Q: What does rVV10 give for C6F4I2 (space group P2_1/c) (+1% biaxial strain in the (001) plane)?
A: The electron effective mass is 0.63 m_e.

Task: estimate the PBEsol result for Pt3Co3Al2 (space group Pmmm) (remark: without LO-TO splitting).
Answer: highest zone-center phonon 347 cm-1

Task: estimate the r2SCAN result for C18H8N4O2 (space group C2/m) (at 1 GPa) (remark: doubtful).
Answer: electron effective mass 1.35 m_e

Experiment gives MnCN2 (R-3m) a band gap of 3.4 eV (powder, 295 K, N K-edge X-ray emission and absorption).
Q: What does r2SCAN+SOC give for manganese(II) carbodiimide (space group P6_3/mmc) (remark: not the ground state)?
A: The calculated band gap is 0.97 eV.

Task: estimate the PBEsol result for CdGeBi2 (space group I-42d).
Answer: density of states within about 0.2 eV of the Fermi level 0.119 states/eV per atom

Task: estimate the HSE06 result for V5RuGe2 (space group P-4m2).
Answer: elastic constant C33 472.6 GPa, elastic constant C44 103.9 GPa, Poisson's ratio (Hill average) 0.274, longitudinal speed of sound in a polycrystal 6.994 km/s, transverse speed of sound in a polycrystal 3.901 km/s and elastic Debye temperature 550.2 K

Task: estimate the r2SCAN result for ordered Sn0.4375Ge0.4375Si0.125 (space group P3m1).
Answer: volume 27.6 Å³/atom

Task: estimate the WC result for SrPbBi2 (space group P4/mmm) (on the lattice of SrGaBi2).
Answer: density of states within about 0.2 eV of the Fermi level 0.629 states/eV per atom and mean Fermi velocity 6.957 10⁵ m/s

In experiments on GeTe (Fm-3m) at ambient pressure, the volume is 27.27 Å³/atom (diffraction).
Q: What does SCAN+rVV10 give for cubic GeTe (space group Fm-3m) (at 4 GPa)?
A: The volume is 24.2 Å³/atom.

Q: What does sX-LDA give for AgNCO (space group P2_1/m)?
A: The calculated band gap is 3.41 eV.

Q: What does GFN1-xTB (tight binding) give for Al8P5As3 (space group Amm2) (Amm2 order with 54% unlike pairs)?
A: The volume is 21.4 Å³/atom.

As measured, unstrained Fe2O3 (γ (maghemite), cubic) has a saturation moment per atom of 0.48 μB.
Q: What does HSE06 give for CaIrO3-type iron sesquioxide (+2.4% biaxial strain in the (010) plane)?
A: The magnetic moment is 2.00 μB/atom.

Task: estimate the r2SCAN result for Ti3WAlCo (space group Amm2).
Answer: density 7.477 g/cm³, mean distance to the nearest neighbour 2.659 Å, lattice constant a 6.154 Å, lattice constant b 4.472 Å, lattice constant c 13.34 Å and mean distance from the W site to its first shell of neighbours 2.800 Å

Task: estimate the r2SCAN result for V2Ga (space group Cmcm) (remark: doubtful: two programs disagree under PBEsol).
Answer: extinction coefficient at 589 nm 3.372

Task: estimate the r2SCAN result for LaIrSn2 (space group Cmcm).
Answer: density of states within about 0.2 eV of the Fermi level 0.437 states/eV per atom

Task: estimate the MACE-MPA-0 (machine-learned potential) result for CaYCo2Ga (space group Imm2).
Answer: bulk modulus 76 GPa

Task: estimate the MACE-MPA-0 (machine-learned potential) result for ScTa2Ga4 (space group I4/mmm) (on the lattice of ScV2Ga4).
Answer: bulk modulus 241 GPa

Q: What does r2SCAN give for Ir8Ni (space group I4/mmm) (+2% biaxial strain in the (110) plane) (remark: doubtful: two programs disagree under PBEsol)?
A: The extinction coefficient at 589 nm is 5.703 and the extinction coefficient at 193 nm is 1.966.

Q: What does HSE06 give for V2FeNi3 (space group P4/mmm)?
A: The density of states within about 0.2 eV of the Fermi level is 0.504 states/eV per atom, the spin polarisation near the Fermi level is -2.35 % and the largest spin moment on one atom is 3.245 μB.

Q: What does PBEsol give for NaCaP (space group F-43m)?
A: The electron effective mass is 0.66 m_e.

Task: estimate the AM05 result for V3B4 (space group Immm).
Answer: density of states within about 0.2 eV of the Fermi level 0.409 states/eV per atom

Q: What does r2SCAN give for Ga4Al3P6As (space group R3m) (+0.5% biaxial strain in the (10-10) plane)?
A: The lattice constant c is 66.88 Å, the density is 3.536 g/cm³, the mean distance to the nearest neighbour is 2.375 Å, the shortest distance from As to its first shell of neighbours is 2.409 Å, the longest distance from As to its first shell of neighbours is 2.459 Å and the strain normal to the (10-10) plane is -0.292 %.

Task: estimate the HSE06 result for Mo6SnPb (space group P4/mmm).
Answer: elastic constant C33 283.5 GPa, elastic constant C44 131.4 GPa, Poisson's ratio (Hill average) 0.352, longitudinal speed of sound in a polycrystal 5.405 km/s, transverse speed of sound in a polycrystal 2.580 km/s and elastic Debye temperature 338.1 K

Task: estimate the PBEsol result for In2B2As3Sb (space group Fmm2).
Answer: density of states within about 0.2 eV of the Fermi level 0.100 states/eV per atom

Task: estimate the HSE06 result for FeCo8 (space group I4/mmm) (-2% uniaxial strain along [110]).
Answer: density of states within about 0.2 eV of the Fermi level 0.278 states/eV per atom, spin polarisation near the Fermi level -32.01 % and largest spin moment on one atom 3.259 μB

Task: estimate the PBEsol result for WMoIrCu (space group Pmm2) (+2% uniaxial strain along [010]).
Answer: volume 14.3 Å³/atom

Q: What does HSE06 give for MnAu2Sn (space group Fm-3m) (remark: doubtful: it includes the strain energy of another functional's geometry)?
A: The formation energy is -0.19 eV/atom.

Q: What does PBEsol give for Sc3As2Se (space group P6_3/mmc) (on the lattice of Sc3As2Te)?
A: The density of states within about 0.4 eV of the Fermi level is 0.338 states/eV per atom.

Q: What does LDA give for Mg3GaSn4 (space group Pmmm) (-0.5% biaxial strain in the (001) plane)?
A: The calculated band gap is 0.00 eV.

Task: estimate the rev-vdW-DF2 result for HfZr2S3Se3 (space group R3) (-1.5% uniaxial strain along [11-20]).
Answer: calculated smallest direct gap 1.146 eV

Task: estimate the HSE06 result for SnHg2ZnTe4 (space group R3m).
Answer: calculated band gap 0.00 eV

Task: estimate the PET-OMAD-S (machine-learned potential) result for Cs2SiAsP (space group Ima2).
Answer: formation energy -0.51 eV/atom